r2SCAN+U+rVV10 gives KMnO2 in P21/m a largest atomic magnetic moment of 3.32 μ_B, a μ_0M_s of 0.00 T and an energy by which FM order is favored over the best competing order of -46.6 meV per magnetic atom. PBE gives cubic BeNi in Pm3̄m a density of 6.32 g/cm3, an E_hull (compound itself excluded from the hull) of -149 meV per atom, a cohesive energy Ec of 4.71 eV atom⁻¹ and a N(EF) of 0.57 per eV per atom. As measured, it has a density of 6.25 g/cm³ (B2). vdW-DF3-opt2 gives cubic CsNSn in F4̄3m a calculated bandgap of 0.58 eV. PBE predicts that tetragonal IrLaSc in P4/nmm has a density of 8.65 g/cm3, an E_hull (compound itself excluded from the hull) of 9 meV per atom, a cohesive energy Ec of 5.92 eV atom⁻¹ and a N(EF) of 1.26 per eV per atom. r²SCAN predicts that cubic AlBNi₃ in Pm3̄m has a bulk modulus B0 of 196 GPa. r²SCAN gives hexagonal CsPb₅Pd₃ in P6/mmm a calculated bandgap of 0.00 eV. r²SCAN gives tetragonal B₂BaRh₂ in I4/mmm an atomic volume of 17.5 Å³ per atom. Measurements on it find a volume of 17.24 Å³/atom (diffraction). r²SCAN predicts that AgInTeSe in I212121 has a density of 5.75 g/cm3, an E_hull (compound itself excluded from the hull) of 12 meV per atom and a cohesive energy Ec of 2.96 eV atom⁻¹. r²SCAN predicts that KPbF3 in R3c has a formation energy per atom of -2.70 eV atom⁻¹. HSEsol predicts that Ba2SrAg3P3 in P-6m2 has a calculated smallest valence-to-conduction band separation at the same k-point of 1.04 eV, a density of 5.88 g/cm3 and an E_hull (compound itself excluded from the hull) of 18 meV per atom. r2SCAN+U predicts that cubic Fe₂O₃ in Ia3̄ has a largest atomic magnetic moment of 3.97 μ_B, a μ_0M_s of 0.00 T and an energy by which FM order is favored over the best competing order of -126.1 meV per magnetic atom. In the lab, it shows an ordered moment of 4.02 μB (for Fe, 10 K, neutron powder diffraction). In the lab, Fe2O3 (γ (maghemite)) shows a saturation magnetisation of 0.547 T. r²SCAN gives cubic Be₂CoRu in Fm3̄m a net spin moment of 0.00 Bohr magnetons per atom. r²SCAN gives NiCr2O4 in I41md an atomic volume of 10.2 Å³ per atom. As measured, NiCr2O4 (I41/amd) has a volume of 10.22 Å³/atom (200 K, diffraction). r2SCAN+rVV10 predicts that hexagonal CsNb₃S₆ in P6̄2m has a net spin moment of 0.07 Bohr magnetons per atom. the RPA on the volume (on PBEsol's orbitals) predicts that trigonal Ag₂CsKTe₂ in P3̄m1 has an equilibrium volume V0 within the random phase approximation (RPA) of 33.82 Å³ per atom. r²SCAN gives rhombohedral MnO₈Pd₃ in R3̄m a formation energy per atom of -0.79 eV atom⁻¹.